DFT results

When trigonal CdPt₂Se₃ [No. 164] is calculated with r2SCAN, the ΔHf is -0.50 eV/atom.
When orthorhombic BaGaF₅ [No. 19] is calculated with PBEsol ΔSCF, scaled to measurement, the estimated E_abs (Ce³⁺, lowest 4f→5d) is 4.83 eV.
We ran r2SCAN on SrNiP [P-6m2] and found that its volume per atom is 19.8 Å3/atom.
When orthorhombic MgZnSnO₄ [No. 74] is calculated with HSE06, the calculated min. direct gap is 3.93 eV and the calculated Eg (with SOC) is 3.94 eV.
We ran r2SCAN on triclinic Mg₂Ag₆Ga₃ [No. 2] and found that its volume per atom is 17.6 Å3/atom.
We ran the study of a defect (r2SCAN+rVV10, against HSE06's band edges, with one trapped carrier's self-interaction removed) on In on Si's site in Ba3SiS5 [Pnma] and found that its defect formation energy at mid-gap under the most favorable growth conditions is -0.04 eV.
When CaAl2O(BO3)2 [R-3c] is calculated with r2SCAN, the G-modulus is 40 GPa and the modulus of elasticity in tension is 106 GPa.
When BaCu2SnSe4 [Ama2] is calculated with DD-r2SCANH with spin-orbit coupling, the Eg^dir − Eg (DD-r2SCANH) is 0.00 eV.
When a (111) slab of orthorhombic TmPd₂Si [No. 62] is calculated with r2SCAN, the WF is 3.91 eV.
We ran HSEsol on monoclinic Zn₁₆PbSi₁₆Sb₃₁ [No. 5] and found that its ΔHf is 0.00 eV/atom.
When the (110) surface of Sc2RuAg [Fm-3m] is calculated with r2SCAN+rVV10, the WF is 3.95 eV.
When a (001) slab of tetragonal MgZr₄N₅ [No. 87] is calculated with r2SCAN, the WF is 2.02 eV.
We ran r2SCAN on a (111̄) slab of monoclinic Pt₅Si₂ [No. 15] and found that its WF is 5.28 eV.
When tetragonal Ba₃Sc₂O₇ [No. 139] is calculated with r2SCAN (remark: the magnetic order is undecided), the magnetic moment is 0.17 μ_B/atom.
When MgSb2O6 [P42/mnm] is calculated with r2SCAN, the magnetic moment is 0.00 μ_B/atom.
We ran the RPA on parting layers (on PBEsol's orbitals, with r2SCAN+U+rVV10's spacing and relaxation) on rhombohedral Tl₂BaO₂ [No. 166] and found that its exfoliation energy per unit area at the RPA level is 18.2 meV Å⁻².
We ran r2SCAN on a (131) slab of monoclinic Ni₅O₆ [No. 12] (remark: on (131), next to Ni and O) and found that its Ea(H₂(g) dissociative adsorption, r2SCAN) is 0.239 eV, its r2SCAN H₂* dissociation barrier is 0.43 eV, its ETS for H₂ dissociation in r2SCAN is 0.24 eV and its r²SCAN co-adsorption energy of adjacent H₂ fragments is -0.80 eV.
We ran HSE06+D3 on orthorhombic AlSiCN [No. 31] and found that its calculated min. direct gap is 4.85 eV, its crystallographic density Dx is 3.33 g/cc and its E_compound − E_competing phases is 50 meV atom⁻¹.
We ran r2SCAN, against HSE06's band edges on a substitutional vanadium impurity at the In site in cubic In₂O₃ and found that its min(ET − EV, EC − ET) for the deepest defect level is 0.93 eV, its defect-related photoluminescence (PL) peak energy is 1.01 eV and its defect capture barrier Eb (classical) is 0.39 eV.
We ran r2SCAN on a (210) slab of orthorhombic Hf₂N [No. 58] and found that its γ_surf is 2.40 J/m2.
When tetragonal Pr₄Cu₃Bi₈ [No. 115] is calculated with r2SCAN, the crystallographic density Dx is 9.70 g/cc, the E_compound − E_competing phases is 31 meV atom⁻¹ and the DOS at the Fermi level is 0.35 per eV per atom.
When beta-SrSi2 [I41/amd] is calculated with r2SCAN, the crystallographic density Dx is 3.51 g/cc, the E_compound − E_competing phases is 12 meV atom⁻¹, the energy of cohesion is 4.12 eV/atom and the DOS at the Fermi level is 0.28 per eV per atom. Measurements on SrSi2 (I41/amd) find a density of 3.51 g/cm³ (α-ThSi2 type, high-pressure high-temperature synthesised form, X-ray diffraction).
We ran r2SCAN on orthorhombic SmCrO₃ [No. 62] and found that its ΔHf is -3.18 eV/atom.
When β-NiZn [No. 221] is calculated with r2SCAN, the G-modulus is 56 GPa and the modulus of elasticity in tension is 151 GPa.